First-principles data

CaPdIn2 (Cmcm) by DFT (PBE) → ρ_calc 6.68 g/cc, energy above the lowest-energy combination of other phases -49 meV atom⁻¹, atomization energy per atom 3.18 eV atom⁻¹, N(EF) 0.44 per eV per atom
EuYBi (I4/mmm) by r²SCAN+rVV10 → maximum on-site magnetic moment 7.00 μB, saturation magnetization 0.96 T, spin polarization ratio at the Fermi energy (absolute value) 63 %, energetic preference for ferromagnetism over the lowest-lying alternative ordering 59 meV per magnetic atom
GdHTe (P6_3/mmc) by r2SCAN meta-GGA → mean atomic volume 20 Å³/atom
BaCa2Br6 (P2_1/c) by HSE06 hybrid DFT → calculated bandgap 5.5 eV
ZnMo3Se4 (P1) by HSE06 hybrid DFT → calculated Eg^dir 1.56 eV
Bi2InSe4I (C2/m) by HSEsol → mean atomic volume 29 Å³/atom
Ag2AuSbS3 (Cc) by HSE06 hybrid DFT → calculated bandgap 2.0 eV
LaHSe (P-6m2) by r²SCAN+rVV10 → mean atomic volume 20 Å³/atom
GdAuAs2 (Cmce) by r2SCAN meta-GGA (remark: the magnetic order is undecided) → maximum on-site magnetic moment 7.02 μB, saturation magnetization 0.00 T, spin polarization ratio at the Fermi energy (absolute value) 0.0 %, energetic preference for ferromagnetism over the lowest-lying alternative ordering -3 meV per magnetic atom
La4AsTe3 (P6_3/mmc) by r2SCAN meta-GGA → mean atomic volume 33 Å³/atom
MnFeCoNi (F-43m) by r2SCAN meta-GGA → ρ_calc 7.95 g/cc, energy above the lowest-energy combination of other phases 60 meV atom⁻¹, atomization energy per atom 4.51 eV atom⁻¹, N(EF) 0.55 per eV per atom
tungsten(III) chloride (WCl3) (Pm-3m), transition: Néel by r²SCAN+U+rVV10 fit to orders, Monte Carlo → T_N from exchange constants fitted to spin-configuration energies 499 K
ZrO2 (Cmcm) by DFT (PBE) → formation energy per atom -3.2 eV atom⁻¹; vs observed: ZrO2 (phase not stated): formation enthalpy = -1090 kJ/mol, or -3.77 eV/atom
Ag2CoCl4 (I-42m) by r²SCAN+U → formation energy per atom -0.8 eV atom⁻¹
BaSn2Sb2 (R-3m) by r2SCAN meta-GGA → mean atomic volume 35 Å³/atom
LuYOs6B4 (P6/mmm) by r2SCAN meta-GGA → net magnetic moment μ 0.0 μB/atom
CsCuCd2Se3 (P4_2/mmc) by r²SCAN+rVV10 → ρ_calc 5.56 g/cc, energy above the lowest-energy combination of other phases 66 meV atom⁻¹, atomization energy per atom 2.99 eV atom⁻¹
NaLiFe2Cl6 (Pmn21) by r2SCAN meta-GGA → maximum altermagnetic spin splitting 0.00 eV, avg. altermagnetic splitting ΔE_avg 0.001 eV, altermagnetic (AM) stabilisation energy ΔE = min(E_non-AM) − min(EAM) 8.0 meV per magnetic atom
Ca2CdSb2 (Cmc2_1) by HSE06 hybrid DFT → mean atomic volume 30 Å³/atom; vs observed: Ca2CdSb2 (Pnma): volume = 29.25 Å³/atom (120 K, diffraction)
ZnBe2Pt2S5 (Imm2) by HSEsol → formation energy per atom -0.9 eV atom⁻¹
IrInSn (P4/nmm), no spin by r2SCAN meta-GGA → modulus of rigidity (G) 35 GPa, Young modulus 97 GPa
NaScSe2 (P3m1) by r2SCAN meta-GGA → mean atomic volume 23 Å³/atom
KCdSb (P4/nmm) by DFT (PBE) → net magnetic moment μ 0.0 μB/atom
Pd2AuHg (Fm-3m) by r2SCAN meta-GGA → mean atomic volume 17 Å³/atom